Computed values

Si7C (P-43m, no. 215) by GFN1-xTB (tight binding) -> bulk modulus 106 GPa
Al3PAs2 (Imm2, no. 44) by PBEsol -> lowest optical phonon at the zone centre (negative if imaginary) 92.04 cm⁻¹, mean electronic relative permittivity 9.123, long-wavelength refractive index (mean over directions) 3.021
TeMoO6, two-dimensional crystal, biaxially strained in plane by +3% by PBE -> calculated band gap 0.0 eV
NaLi2Sc3N3Cl3 (Cm, no. 8), (010) plane strained biaxially by +1.2% by optB88-vdW -> calculated band gap 3.5 eV
ZrSeTe, two-dimensional crystal by PBE -> mean distance to the nearest neighbour 2.767 Å, height between the outermost atoms 3.366 Å, lattice constant a 3.881 Å, mean distance from the Zr site to its 6 nearest neighbours 2.807 Å
KHF2 (I4/mcm, no. 140), uniaxially strained by +1.5% along [100] by LDA -> volume 12 Å³/atom; vs expt.: unstrained KHF2 (I4/mcm): volume 13.68 Å³/atom (diffraction)
Sr2HfPbO6 (P4/mmm), at 6 GPa by PET-OMat-S (machine-learned potential) -> volume 14 Å³/atom
W4SeTe7 (P3m1, no. 156) by LDA (remark: doubtful) -> mean electron mass 0.46 m_e
WC-type MoP, (0001) plane strained biaxially by -1% by WC -> density of states within about 0.2 eV of the Fermi level 0.368 states/eV per atom, mean Fermi velocity 6.491 10⁵ m/s, energy relative to the unstrained cell 3.673 meV/atom, mean in-plane stress, positive in tension -4.009 GPa
AgCrTe2 (silver chromium telluride) (R3m, no. 160), (0001) in-plane biaxial strain of +3%, no out-of-plane cell relaxation by PBE (remark: without LO-TO splitting) -> top optical phonon 200 cm-1
SrZrB4C4 (P4/m, no. 83) by PET-OMAD-S (machine-learned potential) (remark: without LO-TO splitting) -> top optical phonon 1342 cm-1
ZrSiO4 (Cmmm, no. 65) by CHGNet 0.3.0 (machine-learned potential) -> lowest optical phonon at the zone centre (negative if imaginary) 173.2 cm⁻¹
Pb7SeTe6 (C2/m), -0.8% biaxial strain in the (001) plane by GFN1-xTB (tight binding) -> energy relative to the unstrained cell 1.367 meV/atom, mean in-plane stress, positive in tension -0.917 GPa
Pb2ZrTiO6 (lead zirconium titanium oxide) (P4/mmm, no. 123) by r²SCAN -> hole mass (harmonic mean over directions) 0.472 m_e
Ta5TiC6 (tantalum titanium carbide) (Cmmm, no. 65) by WC -> volume 11 Å³/atom
VSn4S9Se (P3m1, no. 156) by HSE03 -> largest spin moment on one atom 1.696 μB